Compound, Space group, System, Theory, Remark, Result, lab value
Ta2LiKO6, "R3m, rhombohedral", -, SevenNet-0 (machine-learned potential), -, lowest optical phonon at the zone centre (negative if imaginary) -222.5 cm⁻¹, -
Al3GaO6, Cm, +3% biaxial strain in the (010) plane, DFT (PBE), -, lowest optical phonon at the zone centre (negative if imaginary) 147.0 cm⁻¹, -
Ag2K2SeTe, "P4mm, tetragonal", uniaxial [001] strain of +2.4%, DFT (PBE), -, lowest optical phonon at the zone centre (negative if imaginary) 12.99 cm⁻¹, -
Al2PAs, P-4m2, -2.4% biaxial strain in the (001) plane, DFT (PBE), -, lowest optical phonon at the zone centre (negative if imaginary) 115.6 cm⁻¹; mean electronic relative permittivity 8.794, -
BaSrTa2O6, P4/mmm, -, MACE-MPA-0 (machine-learned potential), -, lowest optical phonon at the zone centre (negative if imaginary) 60.58 cm⁻¹, -
Zn2PBr, "R3m, rhombohedral", "(0001) biaxial strain, ε = +1%", PET-MAD-S 1.6+D3(BJ) (machine-learned potential), -, lowest optical phonon at the zone centre (negative if imaginary) 57.13 cm⁻¹, -
MoSSe, P-6m2, -2% biaxial strain in the (0001) plane, GFN1-xTB (tight binding), doubtful: it relaxed to a cell whose proportions differ from the given one's by over 8%, lowest optical phonon at the zone centre (negative if imaginary) 20.85 cm⁻¹, -
ZnMg3Se4, "P3m1, trigonal", -, MACE-MPA-0+D3(BJ) (machine-learned potential), -, lowest optical phonon at the zone centre (negative if imaginary) 38.12 cm⁻¹, -
Ru5Ni3, Im-3m, -, SevenNet-l3i5 (machine-learned potential), -, lowest optical phonon at the zone centre (negative if imaginary) -100.2 cm⁻¹, -
Al2NP, "R3m, rhombohedral", uniaxial [11-20] strain of +1%, PBE+D3(BJ), -, lowest optical phonon at the zone centre (negative if imaginary) 148.9 cm⁻¹, -
NiSi2, "Fm-3m, cubic", "(001) biaxial strain, ε = +1.5%", DFT-LDA, -, lowest optical phonon at the zone centre (negative if imaginary) 305.1 cm⁻¹, -
wurtzite CdSe, "P6_3mc, hexagonal", uniaxial [0001] strain of +1%, Stillinger-Weber (force field), -, lowest optical phonon at the zone centre (negative if imaginary) 73.44 cm⁻¹, -
Al3Ga3Sb5P, "P3m1, trigonal", -, PET-OMat-S (machine-learned potential), -, lowest optical phonon at the zone centre (negative if imaginary) 30.57 cm⁻¹, -
GeSi3C3Sn, "P3m1, trigonal", -, PET-OMat-S (machine-learned potential), -, lowest optical phonon at the zone centre (negative if imaginary) 83.92 cm⁻¹, -
YAlO3, R32, at 6 GPa, DFT (PBEsol), -, lowest optical phonon at the zone centre (negative if imaginary) 120.4 cm⁻¹; mean electronic relative permittivity 3.964; long-wavelength refractive index (mean over directions) 1.991; birefringence (extraordinary less ordinary index) -0.086, "YAlO3 (Pnma) at ambient pressure: refractive index 1.97 (mean index), size of the birefringence 0.017 (single crystal, at 589 nm); YAlO3 (orthorhombic distorted perovskite (Pbnm), Pnma) at ambient pressure: electronic permittivity 3.7 (single crystal, along c, 300 K, spectroscopic ellipsometry)"
Hf4ZrN5, "I4/mmm, tetragonal", -, PET-OMat-S (machine-learned potential), -, lowest optical phonon at the zone centre (negative if imaginary) 82.18 cm⁻¹, -
TaMgO3, "Pm-3m, cubic", -, vdW-DF, -, lowest optical phonon at the zone centre (negative if imaginary) -162.3 cm⁻¹, -
HfGeO4, "P-4m2, tetragonal", -, DFT (PBE), -, lowest optical phonon at the zone centre (negative if imaginary) 30.77 cm⁻¹, -
AlCu3, "P4/mmm, tetragonal", "under uniaxial strain of -4.5% in the [001] direction, other dimensions fixed", PET-OMat-S (machine-learned potential), -, lowest optical phonon at the zone centre (negative if imaginary) 156.5 cm⁻¹, -
NbTiO4, "P2_1/c, monoclinic", -, SevenNet-0 (machine-learned potential), -, lowest optical phonon at the zone centre (negative if imaginary) -124.7 cm⁻¹, -
Ga2TeSe, -, "sheet, in-plane strain: +3%, biaxial", DFT (PBEsol), -, lowest optical phonon at the zone centre (negative if imaginary) 47.70 cm⁻¹, -
Al2YN3, "P3m1, trigonal", -, PET-OMat-S (machine-learned potential), -, lowest optical phonon at the zone centre (negative if imaginary) 79.19 cm⁻¹, -
Ge3C, Pmn21, -, PET-OMAD-S (machine-learned potential), -, lowest optical phonon at the zone centre (negative if imaginary) 66.81 cm⁻¹, -
Cs2SiF6, Fm-3m, at 10 GPa, DFT (PBE), -, lowest optical phonon at the zone centre (negative if imaginary) 99.15 cm⁻¹, -
WTaO5, "Amm2, orthorhombic", -, CHGNet 0.3.0 (machine-learned potential), -, lowest optical phonon at the zone centre (negative if imaginary) 39.01 cm⁻¹, -
γ-HAlO2, "Cmc2_1, orthorhombic", -, PBE+D3(BJ), -, lowest optical phonon at the zone centre (negative if imaginary) 228.9 cm⁻¹; mean electronic relative permittivity 2.905; long-wavelength refractive index (mean over directions) 1.704, "refractive index 1.661 (at 589 nm, greatest principal value, optical mineralogy)"
AlInP2, "P-4m2, tetragonal", -, PET-MAD-S 1.6 (machine-learned potential), -, lowest optical phonon at the zone centre (negative if imaginary) 103.9 cm⁻¹, -
Bi3SbTe6, "R-3m, rhombohedral", -, GFN1-xTB (tight binding), -, lowest optical phonon at the zone centre (negative if imaginary) 22.41 cm⁻¹, -
ZnMgO2, "R-3m, rhombohedral", "(0001) biaxial strain, ε = -4.5%", DFT (PBEsol), -, lowest optical phonon at the zone centre (negative if imaginary) 178.2 cm⁻¹; mean electronic relative permittivity 3.917, -
Ti3CN2, "Immm, orthorhombic", -, GFN1-xTB (tight binding), -, lowest optical phonon at the zone centre (negative if imaginary) 177.2 cm⁻¹, -
Ni2SrAs2, "I4/mmm, tetragonal", -, r2SCAN meta-GGA, -, lowest optical phonon at the zone centre (negative if imaginary) -36.95 cm⁻¹, -
Sn2SSe, "Pmn2_1, orthorhombic", -, r²SCAN+rVV10, -, lowest optical phonon at the zone centre (negative if imaginary) 37.06 cm⁻¹, -